{"compound": "Ag2MnTlF7", "space_group": "Imma", "method": "PBE+U", "average volume per atom [Å3/atom]": 16.1}
{"compound": "MoS2", "system": "sheet, +1.5% biaxial strain in its plane", "method": "PET-MAD-S 1.6 (machine-learned potential)", "remark": "without LO-TO splitting", "highest-frequency Γ mode without LO–TO splitting [1/cm]": 427}
{"compound": "tetragonal ordered Sn0.25Si0.75", "space_group": "P-4m2", "system": "biaxially strained by -1% in the (110) plane", "method": "SevenNet-0 (machine-learned potential)", "lowest zone-center optical phonon frequency (negative if imaginary) [1/cm]": 124.0}
{"compound": "monoclinic AlInSc2N4", "space_group": "P2/m", "system": "-3% equibiaxial strain in (010), other strain components zero", "method": "PBE", "remark": "doubtful", "harmonic average of the effective mass of holes over crystal directions [mₑ]": 0.456}
{"compound": "rhombohedral ordered PbS0.5Se0.5", "space_group": "R-3m", "method": "PBEsol", "formation energy [eV/atom]": -0.54}
{"compound": "RbCuPb2Cl6", "space_group": "P4/mmm", "method": "HSE06", "theoretical Eg^dir [eV]": 2.652}
{"compound": "rhombohedral Mn2OSe", "space_group": "R-3m", "method": "PBE", "remark": "doubtful", "density of states within about 0.2 eV of the Fermi energy [states/eV per atom]": 0.028}
{"compound": "monoclinic ordered Mg0.375Zn0.625O", "space_group": "Pm", "system": "Pm configuration, 42% heteroatomic pairs", "method": "PBEsol", "theoretical electronic band gap [eV]": 1.50}
{"compound": "CeO2", "space_group": "I41/amd", "method": "PBEsol", "average volume per atom [Å3/atom]": 17.9, "measured": "CeO2 (Fm-3m): volume = 13.18 Å³/atom (298 K, diffraction)"}
{"compound": "Sn2SSe", "space_group": "Pmm2", "system": "+1.5% uniaxial strain along [001]", "method": "PBE", "average volume per atom [Å3/atom]": 27.1}
{"compound": "In2GaAlO6", "space_group": "R3", "system": "+1.5% biaxial strain in the (11-20) plane", "method": "HSE06@PBE", "theoretical electronic band gap [eV]": 3.62}
{"compound": "trigonal HfSSe", "space_group": "P3m1", "method": "HSE06", "theoretical Eg^dir [eV]": 2.388}
{"compound": "SrCu2B2O6", "space_group": "I4/mcm", "system": "+3% biaxial strain in the (100) plane", "method": "RPBE+U", "remark": "not the ground state; doubtful", "total magnetic moment per atom [Bohr magnetons per atom]": 0.18}
{"compound": "Al4TeSe2S", "space_group": "P3", "method": "HSE06@PBE", "theoretical Eg^dir [eV]": 1.845}
{"compound": "orthorhombic Hf2SrBa3O8", "space_group": "Amm2", "method": "HSE06@PBE", "theoretical electronic band gap [eV]": 5.25}
{"compound": "K2TeI6", "space_group": "Fm-3m", "method": "MACE-MPA-0 (machine-learned potential)", "average volume per atom [Å3/atom]": 46.5}
{"compound": "tetragonal TlCr2", "space_group": "I4/mmm", "system": "+0.5% uniaxial strain parallel to [001]", "method": "r2SCAN", "density of states within about 0.2 eV of the Fermi energy [states/eV per atom]": 0.783, "mean carrier speed at the Fermi energy [10⁵ m/s]": 3.520}
{"compound": "B2 RuTi", "space_group": "Pm-3m", "method": "BLYP", "average volume per atom [Å3/atom]": 15.3, "measured": "volume = 14.42 Å³/atom (diffraction)"}
{"compound": "Mn2GeB", "space_group": "Pmn21", "method": "MACE-MPA-0 (machine-learned potential)", "average volume per atom [Å3/atom]": 11.2}
{"compound": "B1 BaSe", "system": "biaxially strained by +0.75% in the (001) plane", "method": "WC", "theoretical electronic band gap [eV]": 1.86, "measured": "unstrained BaSe (NaCl type, Fm-3m): band gap = 3.42 eV (single crystal, 2 K, indirect, X conduction band to Γ valence band)"}
{"compound": "monoclinic ordered Na0.5Li0.5C", "space_group": "C2/c", "method": "PBE", "lattice parameter a [angstrom]": 6.440, "unit-cell parameter b [angstrom]": 6.197, "c lattice constant [angstrom]": 6.121, "calculated density [g cm⁻³]": 1.487, "mean nearest-neighbour distance [angstrom]": 1.820, "lattice parameter β (conventional cell) [°]": 99.34}
{"compound": "trigonal SnPbCu2S5", "space_group": "P3m1", "method": "LDA", "average volume per atom [Å3/atom]": 18.1}
{"compound": "tetragonal ZrCo2SrO6", "space_group": "P4/mmm", "method": "PBE", "remark": "doubtful", "density of states within about 0.2 eV of the Fermi energy [states/eV per atom]": 0.438}
{"compound": "tetragonal MnCuSb", "space_group": "I-4m2", "system": "biaxially strained by +2% in the (001) plane", "method": "PBEsol", "total magnetic moment per atom [Bohr magnetons per atom]": 0.00}
{"compound": "hexagonal MoZrN2", "space_group": "P-6m2", "system": "+1% equibiaxial strain in (0001), other strain components zero", "method": "PET-OMAD-S (machine-learned potential)", "remark": "without LO-TO splitting", "highest-frequency Γ mode without LO–TO splitting [1/cm]": 571}
{"compound": "tetragonal Cr3YCa2O8", "space_group": "P4/mmm", "method": "PBE+U", "largest atomic spin magnetic moment [Bohr magnetons]": 2.840}
{"compound": "tetragonal MoZnCa2O6", "space_group": "I4/m", "method": "MACE-MPA-0 (machine-learned potential)", "remark": "without LO-TO splitting", "highest-frequency Γ mode without LO–TO splitting [1/cm]": 786}
{"compound": "monoclinic BiTl2SbSe4", "space_group": "C2/m", "system": "biaxially strained by +2% in the (010) plane", "method": "PBEsol", "first-shell Se bond distance (max.) [angstrom]": 3.279, "strain perpendicular to the (010) plane [%]": -1.340}
{"compound": "WMoSi4", "space_group": "I41/amd", "method": "r2SCAN", "density of states within about 0.4 eV of the Fermi energy [states/eV per atom]": 0.095}
{"compound": "orthorhombic NiSi", "space_group": "Pmmn", "system": "biaxially strained by +3.6% in the (010) plane", "method": "SevenNet-0 (machine-learned potential)", "remark": "doubtful: it relaxed to a cell whose proportions differ from the given one's by over 8%; without LO-TO splitting", "highest-frequency Γ mode without LO–TO splitting [1/cm]": 370, "measured": "NiSi (Pnma): highest zone-centre phonon = 398 cm⁻¹ (film, Raman scattering at room temperature)"}
{"compound": "trigonal ScAl2N3", "space_group": "P3m1", "system": "in the Al2GaN3 lattice", "method": "r2SCAN", "lowest zone-center optical phonon frequency (negative if imaginary) [1/cm]": 61.03, "orientationally averaged electronic relative permittivity εr,∞": 5.013, "direction-averaged n(0)": 2.239, "birefringence Δn (ne − no)": -0.031}
{"compound": "orthorhombic Hf2LaKO6", "space_group": "Amm2", "method": "PBEsol", "electron effective mass m* [mₑ]": 0.62}